DFT results

Within GFN1-xTB (tight binding), Si5GeN8 (Pm) (+1.5% uniaxial strain along [100]) is found to have an atomic volume of 12 Å³/atom.
Within SevenNet-0 (machine-learned potential), Fe2PtPd (Pmmm) is found to have an atomic volume of 14 Å³/atom.
VMoN2 (P-3m1) was studied in GGA-PBEsol, where its atomic volume equals 9 Å³/atom.
Within PET-OMat-S (machine-learned potential), α-TiAu is found to have an atomic volume of 17 Å³/atom. When TiAu (Pm-3m) is measured, the volume is 17.23 Å³/atom (diffraction).
ordered Cd0.6Zn0.4O (R-3m) (-1% uniaxial strain along [0001]) was studied in r²SCAN, where its atomic volume equals 12 Å³/atom.
Within GFN1-xTB (tight binding), HfTi7N8 (P2/m) is found to have an atomic volume of 9 Å³/atom.
B20 MnSi (P213) was studied in MACE-MPA-0 (machine-learned potential), where its atomic volume equals 12 Å³/atom. As measured, it has a volume of 11.84 Å³/atom (diffraction).
Within PBE+D3(BJ), W3SnSe5Te3 (Pm) is found to have an atomic volume of 23 Å³/atom.